First-principles data

r²SCAN gives the Nb-Ti-Mo compound Nb$_3$Ti$_2$Mo$_4$ (P$\bar{3}$m1) (using the Nb$_3$W$_2$Mo$_4$ cell parameters) an electron-phonon resistivity at 300 K of 37.6 μΩ cm.

HSE gives CsMg$_4$PAs$_2$ (P4/mmm) (+2% biaxial strain in (100), no Poisson relaxation) a computed energy gap of 2.00 eV.

HSE predicts that BaSrCa$_2$Sb$_2$O (I4mm) has an average volume per atom of 29.2 Å3/atom.

In experiments on Sr3NSb (Pm-3m), the optical gap is 1.15 eV (at an unstated temperature, by diffuse reflectance, on a powder). HSE12s gives antiperovskite Sr$_3$NSb (-2% (001) biaxial strain) a computed energy gap of 0.81 eV.

r²SCAN+rVV10 predicts that Sr$_2$Zn$_2$In$_2$Al$_3$Ga (C2) has an average volume per atom of 22.2 Å3/atom.

HSE12 gives Fr$_2$WOCl$_5$ (I4mm) (+3% biaxial strain in (001), no Poisson relaxation) a computed energy gap of 0.00 eV.

HSE predicts that Mg$_2$Ge$_4$TeS$_2$Se$_3$ (Cm) (remark: doubtful: it includes the strain energy of another functional's geometry) has a mixing energy relative to Mg$_2$Ge$_4$S$_3$Se$_3$ and Mg$_2$Ge$_4$Te$_3$Se$_3$ in the Cm structure of 9.036 meV/atom.

As measured, Te (P3121) has a volume of 34.00 Å³/atom (diffraction). PET-MAD-S 1.6+D3(BJ) (machine-learned potential) gives tellurium (P4$_1$) an average volume per atom of 35.0 Å3/atom.

HISS gives Rb$_2$PBr$_5$ (I4mm) a B$_0$ of 10 GPa.

PET-OMat-S (machine-learned potential) gives the Sc-Pt-Sn compound Sc$_3$Pt$_2$Sn$_3$ (P$\bar{6}$2m) (remark: without LO-TO splitting) a maximum zone-center phonon frequency (no LO-TO splitting) of 229 cm^-1.

r²SCAN gives KSbS$_2$ (C2/c) (remark: without LO-TO splitting) a maximum zone-center phonon frequency (no LO-TO splitting) of 335 cm^-1.

PBEsol+U predicts that wurtzite ZnO (P63mc) (-3% biaxial strain in the (10-10) plane) has an energy difference ΔE with respect to the unstrained lattice of 13.91 meV/atom and a mean in-plane normal stress in the tension-positive convention of -6.472 GPa.

vdW-DF-C09 gives Pb4SSe2Te (R3m) (+3% biaxial strain in the (11-20) plane) an average volume per atom of 30.7 Å3/atom.

r²SCAN+rVV10 predicts that Cs$_2$NiPdCoS$_4$ (C2/m) has an E$_f$ of -0.93 eV atom⁻¹.

r²SCAN+D3(BJ)-ATM predicts that the gallium aluminum sulfide GaAlS$_3$ (Cc) (remark: without LO-TO splitting) has a maximum zone-center phonon frequency (no LO-TO splitting) of 506 cm^-1.

r²SCAN gives In$_3$Al$_2$NP$_4$ (R3m) a computed energy gap of 0.00 eV.

DD-RSH-CAM predicts that the magnesium mercury zinc sulfide MgHg$_2$Zn$_3$S$_6$ (P3m1) has a computed lowest direct bandgap of 2.337 eV.

BEEF-vdW predicts that Cs$_2$TeN$_2$ (R$\bar{3}$m) has a direction-averaged hole mass m$_h$ (harmonic mean) of 1.822 m0, a Hill shear modulus of 6.04 GPa, a polycrystalline Young's modulus (Hill) of 15.24 GPa, a stiffness matrix element C11 of 17.46 GPa and a stiffness matrix element C12 of 7.43 GPa.

r²SCAN predicts that the tantalum nickel silicide TaNi$_2$Si$_2$ (I4/mmm) (remark: without LO-TO splitting) has a maximum zone-center phonon frequency (no LO-TO splitting) of 566 cm^-1.

r²SCAN0 predicts that InAl$_3$P$_2$As$_2$ (R3m) has an average volume per atom of 22.7 Å3/atom.

HSE predicts that the hafnium vanadium nitride Hf$_2$VN$_3$ (Immm) has a computed energy gap of 0.00 eV.

GGA-PBEsol gives rock salt indium(III) arsenide (+2% biaxial strain in (001), no Poisson relaxation) a lowest optical phonon frequency at Γ (imaginary shown as negative) of 94.47 cm^-1.

r²SCAN gives Ba$_2$SrH$_3$O$_3$Br$_3$ (R3) a cell parameter a of 7.574 Å, a c-axis length of 15.38 Å, a mass per unit volume of 4.258 g/cm^3, an average nearest-neighbor distance ⟨d$_{NN}$⟩ of 1.831 Å, a shortest center-to-vertex distance in the O coordination polyhedron of 0.967 Å and a maximum first-shell bond length around oxygen of 0.967 Å.

optB88-vdW gives the mercury thallium lead chloride HgTl$_2$PbCl$_4$ (C2/m) (remark: doubtful: it includes the strain energy of another functional's geometry) an E$_f$ of -1.11 eV atom⁻¹.